Calculated properties

compound  space group  functional  result  measured
CoSiO3  Pbca  r²SCAN+U  elastic constant C44 60.8 GPa; elastic constant C55 71.8 GPa; elastic constant C66 65.6 GPa  -
PbWO4-III  -  r2SCAN  calculated smallest direct band-gap energy Eg,dir 3.44 eV; calculated band gap including spin-orbit coupling 3.17 eV  PbWO4 (I41/a): optical gap = 4.3 eV (exciton peak from polarized reflectivity)
TiAgIn2  P4/mmm  r2SCAN  absorptive part ε2 of the interband dielectric function averaged from 800 to 2500 nm 30  -
RbK(OH)2  I4/m  r2SCAN  conduction-band effective mass 0.44 mₑ  -
LiGaMo2O8  P-1  r2SCAN  average Bader volume of Li 3.4 Å³; average Bader volume of Ga 6.8 Å³; average Bader volume of Mo 10.4 Å³; average Bader volume of O 15.6 Å³  -
K3Ac2PuSe6  C2/m  r²SCAN+rVV10 shifted to the HSE06 gap  photon energy hν at the 1 per micron onset of direct absorption 3.18 eV; calculated absorption edge offset above Eg 0.52 eV; photon energy hν at the 10 per micron onset of direct absorption 4.26 eV; coefficient of direct absorption for 589 nm light 0.00 per μm; ideal solar cell efficiency for a 0.5 μm thick absorber with direct absorption only 1.4 %  -
Ba3TeO4Cl2  Amm2  r2SCAN  conduction-band effective mass 1.70 mₑ  -
YCuAgSi2  I-4m2  r2SCAN  unscreened plasma frequency 4.58 eV; Fermi-surface rms average of vF 8.39 ×10⁵ m/s; bulk resistivity × electron mean free path 20.2 ×10⁻¹⁶ Ω m²; lowest plasma frequency ωp 4.27 eV; largest principal value of ωp 4.73 eV; figure of merit ρλ along the optimal transport axis 20.2 ×10⁻¹⁶ Ω m²  -